First-principles data

| Formula | Symmetry | Case | Method | Remark | Result | lab value |
|---|---|---|---|---|---|---|
| Ag3Cu3Sn2 | Pmmm | - | WC | doubtful: it includes the strain energy of another functional's geometry | E_f 0.09 eV/atom | - |
| trigonal Mg3SSe2 | P3m1 | - | PET-OMAD-S+D3(BJ) (machine-learned potential) | - | G_VRH 12.32 GPa; Hill Young's modulus E_H 34.24 GPa; elastic constant C11 73.09 GPa; elastic constant C12 43.72 GPa; elastic constant C13 37.95 GPa; elastic constant C33 81.50 GPa | - |
| CaBi2GeO6 | R3 | - | SevenNet-0 (machine-learned potential) | - | E_f -1.75 eV/atom | - |
| orthorhombic MoRu4Al3 | Cmmm | Cmmm ordered phase, 42% dissimilar pairs | DFT (PBEsol) | doubtful: it relaxed to a cell whose proportions differ from the given one's by over 8% | E_f -0.55 eV/atom | - |
| trigonal Ni3In2 | P-3m1 | - | DFT (r2SCAN) | - | average volume per atom 15.5 Å^3/atom | - |
| cubic MnAu2Ga | Fm-3m | - | N12-SX | - | net magnetization 1.06 μB/atom | - |
| orthorhombic C3Si | Pmma | +4.5% isotropic strain within the (001) plane | rSCAN | - | average volume per atom 8.6 Å^3/atom | - |
| tetragonal Hf2Ge | I4/mcm | under uniaxial strain of -3% in the [110] direction | MACE-MPA-0 (machine-learned potential) | - | average volume per atom 19.1 Å^3/atom | - |
| C6H10F6N2Si | P2/c | at 4 GPa | rVV10 | - | average volume per atom 8.2 Å^3/atom | C6H10F6N2Si (P2/c) at ambient pressure: volume = 9.40 Å³/atom (100 K, diffraction) |
| tetragonal Si | I4/mmm | - | MN15-L | doubtful | ⟨v_F⟩ 17.89 10⁵ m/s | - |
| monoclinic SrAuO2 | C2/m | under uniaxial strain of -1% in the [010] direction | MS-B86bl | - | electron effective mass m* 0.56 m0 | - |
| orthorhombic Li2MgI4 | Cmmm | - | hybrid DFT (HSE06) | - | average volume per atom 30.8 Å^3/atom | - |
| rhombohedral Mg7CuO8 | R-3m | pressurized to 5 GPa | DFT (r2SCAN) | - | average volume per atom 9.0 Å^3/atom | - |
| tetragonal Pt4Cu3Al | I4/mmm | - | DFT (LDA) | doubtful: it includes the strain energy of another functional's geometry | E_f -0.42 eV/atom | - |
| tetragonal AgSnBi | P42/mmc | - | hybrid DFT (HSE06) | - | calculated band gap 0.00 eV | - |
| cubic TaPt7 | Fm-3m | - | DFT (PBEsol) | - | mean density of states in a window of roughly ±0.2 eV centred on E_F 0.926 states/eV per atom | - |